| Crystal | Space group | System | Functional | Remark | Result | expt. |
|---|---|---|---|---|---|---|
| monoclinic ZnMoO$_4$ | - | - | PBEsol | - | volume 11 Å³ per atom | ZnMoO4 (P-1): volume = 14.27 Å³/atom (diffraction) |
| V$_4$CoNi$_3$Si$_4$ | Pmm2, no. 25 | - | PET-OMat-S (machine-learned potential) | - | volume 14 Å³ per atom | - |
| Ba$_7$Bi$_3$O$_2$ | I4/mmm, no. 139 | - | PBEsol | - | volume 34 Å³ per atom | - |
| C$_8$H$_4$N$_2$S$_2$ | P2$_1$/c, no. 14 | - | DD-r2SCANH | - | calculated smallest direct gap 5.089 eV | - |
| Co$_8$Ru | I4/mmm, no. 139 | - | MACE-MPA-0 (machine-learned potential) | - | formation energy 0.1 eV per atom | - |
| Mg$_2$Sc$_2$Mn | I4/mmm, no. 139 | - | PBEsol | - | density of states within about 0.2 eV of the Fermi level 0.826 states/eV per atom; spin polarisation near the Fermi level -44.88 %; shear modulus (Hill average) 31.00 GPa; Young's modulus (Hill average) 79.19 GPa; elastic constant C11 119.0 GPa; elastic constant C12 38.04 GPa | - |
| Ti$_8$Co$_3$Cu$_5$ | P4mm, no. 99 | - | SevenNet-0 (machine-learned potential) | - | volume 14 Å³ per atom | - |
| Na$_3$MoO$_4$ | I-42m, no. 121 | - | RPA@r2SCAN | - | formation energy -1.9 eV per atom | - |
| CuFeSb | P4/nmm, no. 129 | - | rVV10 | without LO-TO splitting | highest zone-center phonon 235 cm⁻¹ | - |
| Co3InSn2 | P4mm | - | LDA | doubtful: it includes the strain energy of another functional's geometry | formation energy 0.1 eV per atom | - |
| Cd$_2$RhAl$_3$ | R-3m, no. 166 | 10 GPa | PBEsol | - | volume 15 Å³ per atom | - |
| WRh$_3$ | Pm-3m, no. 221 | - | PET-MAD-S 1.6 (machine-learned potential) | - | bulk modulus 257 GPa | - |